Simulation summary

Crystal & Symmetry & System & Theory & Volume [Å³/atom] & observed \\
\hline
ordered Si$_{0.5}$Ge$_{0.5}$ & I2$_1$2$_1$2$_1$ & - & r²SCAN & 21 & - \\
AlLi$_2$LaO$_4$ & C2/m & pressurized to 10 GPa & PET-OMAD-S (machine-learned potential) & 11 & - \\
Rb2CaHfSe4 & C2/m & +3.6% uniaxial strain along [100] & PET-MAD-S 1.6 (machine-learned potential) & 30 & - \\
SnVO$_4$ & Cmmm & pressurized to 3 GPa & AM05 & 11 & - \\
BiSbSeTe$_2$ & Cm & - & PBE+D3 & 32 & - \\
L10 ZnPt & - & (001) plane strained biaxially by -0.5% & SevenNet-l3i5 (machine-learned potential) & 15 & unstrained ZnPt (P4/mmm): volume 14.40 Å³/atom (diffraction) \\
Cu$_3$BrI$_2$ & Cc & - & PET-MAD-S 1.6 (machine-learned potential) & 26 & - \\
ordered Sn$_{0.25}$Si$_{0.75}$C & P$\bar{4}$3m & -2.4% uniaxial strain parallel to [111] & PBE+D3 & 11 & - \\
alpha-molybdenum diboride & P6/mmm & (0001) plane strained biaxially by -3% & PET-OMAD-S (machine-learned potential) & 8 & unstrained MoB2 (P6/mmm): volume 8.14 Å³/atom (diffraction) \\
Al$_2$InP$_3$ & P3m1 & - & PBE & 23 & - \\
PbCdS$_2$ & P4/mmm & - & PBEsol & 21 & - \\
Sc4Mn7Al & P-3m1 & -2% uniaxial strain along [11-20] & PET-OMAD-S (machine-learned potential) & 14 & - \\